Computed values

IrPdNi2Si4 (Pm) by PET-OMat-S (machine-learned potential) → volume 13.6 Å3/atom
CaNb2O11V2 (#166) by PBE+U → volume 15.0 Å3/atom
ordered ScIn0.5Ga0.5O3 (#164) by LDA → volume 11.8 Å3/atom
Ti2NbVSi4 (Pmmm), -1.5% biaxial strain in the (001) plane by PET-MAD-S 1.6 (machine-learned potential) → volume 14.1 Å3/atom
CSi5 (#187) by GFN1-xTB (tight binding) → volume 18.3 Å3/atom
F7KMn3 (#74) by PBE+U → volume 14.7 Å3/atom
simple cubic Sn by r2SCAN → volume 28.6 Å3/atom; vs experiment: Sn (I41/amd): volume = 27.06 Å³/atom (298 K, diffraction)
ordered PbGe1.5Si3.5 (#8) by SevenNet-l3i5 (machine-learned potential) → volume 24.0 Å3/atom
NbSc5 (#25) by PBEsol → volume 21.9 Å3/atom
Pd2AuIn (Fm-3m) by vdW-DF-cx → volume 16.7 Å3/atom
SrMgHfTiO6 (F-43m) by AM05 → volume 12.5 Å3/atom
HfO4Si (#164) by SevenNet-l3i5 (machine-learned potential) → volume 22.5 Å3/atom; vs experiment: HfO4Si (I41/amd): volume = 10.73 Å³/atom (diffraction)